Calculated properties

Compound; Symmetry; Method; Volume [Å³ per atom]; experimental value
BaGa2Ge2O8; P21/c; BLYP; 17; volume 15.61 Å³/atom (diffraction)
Tl₄CdI₆; P4/mnc; optB88-vdW; 38; volume 37.20 Å³/atom (293 K, diffraction)
Rh₂Si; Pnma; HSE06+D3; 12; -
zinc blende BP; F-43m; LAK; 12; volume 11.68 Å³/atom (diffraction)
schafarzikite (FeSb₂O₄); -; r2SCAN+D4; 15; volume 15.60 Å³/atom (diffraction)
Ru2VSi; Fm-3m; PET-OMATPES (a learned potential that was trained on r2SCAN), at its own relaxed structure and not DFT's; 13; -
KTaO3; Pm-3m; RPBE; 13; volume 12.69 Å³/atom (298 K, diffraction)
CsCl-type CsBr; Pm-3m; rev-vdW-DF2; 39; -